## Hf4Ni3Rh (Pmm2), pH: 1
a Pourbaix diagram (r2SCAN, with tabulated energies of ions and oxides) results
Gibbs free energy relative to the stable Pourbaix phases at 0.5 V and pH 1: 4.22 eV atom⁻¹
atomic fraction lost to dissolution or gas evolution at pH 1 and 0.5 V (excluding O and H): 38 %
volume of oxygen-bearing solid decomposition products relative to the original volume at 0.5 V and pH 1: 1.1